{"compound": "CsScCdBr6", "space_group": "P312, No. 149", "method": "DFT (LDA)", "remark": "without LO-TO splitting", "ω_max(Γ) [1/cm]": 266}
{"compound": "BaScTe2F", "space_group": "P4/mmm, No. 123", "method": "PET-MAD-S 1.6 (machine-learned potential)", "remark": "without LO-TO splitting", "ω_max(Γ) [1/cm]": 260}
{"compound": "V6In2N", "space_group": "Fm-3m, No. 225", "method": "PET-OMAD-S (machine-learned potential)", "remark": "without LO-TO splitting", "ω_max(Γ) [1/cm]": 530}
{"compound": "PbSi4C4Sn", "space_group": "P3m1", "system": "on the lattice of GeSi4C4Sn", "method": "PET-OMat-S (machine-learned potential)", "remark": "without LO-TO splitting", "ω_max(Γ) [1/cm]": 917}
{"compound": "aluminium diboride", "space_group": "P6/mmm, No. 191", "system": "-1.2% [11-20] uniaxial strain", "method": "MACE-MPA-0 (machine-learned potential)", "remark": "without LO-TO splitting", "ω_max(Γ) [1/cm]": 658, "measured": "unstrained AlB2 (hexagonal AlB2-type, P6/mmm): highest zone-centre phonon 980 cm⁻¹ (Raman scattering)"}
{"compound": "platinous sulfide", "space_group": "P42/m, No. 84", "method": "DFT-PBEsol", "remark": "without LO-TO splitting", "ω_max(Γ) [1/cm]": 447}
{"compound": "Hg4STe3", "space_group": "Amm2", "method": "DFT-PBEsol", "remark": "without LO-TO splitting", "ω_max(Γ) [1/cm]": 223}
{"compound": "Ra3BaO4", "space_group": "Cmmm, No. 65", "method": "PET-MAD-S 1.6+D3(BJ) (machine-learned potential)", "remark": "without LO-TO splitting", "ω_max(Γ) [1/cm]": 345}